Calculated properties

formula & symmetry & system & experimental value & functional & remark & result \\
\hline
CaGe2O5 & Pbam & Fe substituting for Ge (6-fold site), 1 in 8 & - & r²SCAN & - & a 7.336 Å; b 8.282 Å; c-axis length 5.740 Å; average distance from the impurity site to the 6 nearest atoms 1.934 Å; lattice volume change on a per-atom basis 0.462 % \\
SnMoO4 & I41md & Ta substituting for Mo, 1 in 4 & - & r²SCAN & not the ground state & a 6.674 Å; c-axis length 6.401 Å; average distance from the impurity site to the 6 nearest atoms 1.997 Å; lattice volume change on a per-atom basis 0.906 % \\
CaZrV₂O₈ & I-4m2 & substitutional Ti on the vanadium site (site 1 of 2), 1-in-6 replacement & - & r²SCAN & - & a 7.014 Å; c-axis length 6.196 Å; average distance from the impurity site to the 4 nearest atoms 1.807 Å; lattice volume change on a per-atom basis 0.962 % \\
Hf₂GaC & Cmcm & - & - & r²SCAN & - & a 3.275 Å; b 5.671 Å; c-axis length 13.91 Å; ρ 11.28 g/cc; avg. NN distance rNN 2.428 Å; mean Ga–neighbor distance (12 nearest neighbors) 3.101 Å \\
PtS & P4₂/mmc & - & a = 3.48, c = 6.11 Å (tetragonal, X-ray diffraction) & r²SCAN & - & a 3.496 Å; c-axis length 6.111 Å \\
Ta₃O₇F & Cmmm & - & a = 6.478, b = 10.496, c = 3.907 Å (on the paper's own axes) & HSE & - & a 6.435 Å; b 10.71 Å; c-axis length 3.834 Å \\
B20 PdAl & - & - & a = 4.867 Å (FeSi type (B20), high-temperature phase) & r²SCAN & - & a 4.864 Å \\
Ge2SSe & Pmn21 & Cl substituting for S, 25% Cl & - & r2SCAN+rVV10 & - & a 3.696 Å; b 10.77 Å; c-axis length 4.469 Å; average distance from the impurity site to the 3 nearest atoms 2.812 Å; lattice volume change on a per-atom basis -0.256 % \\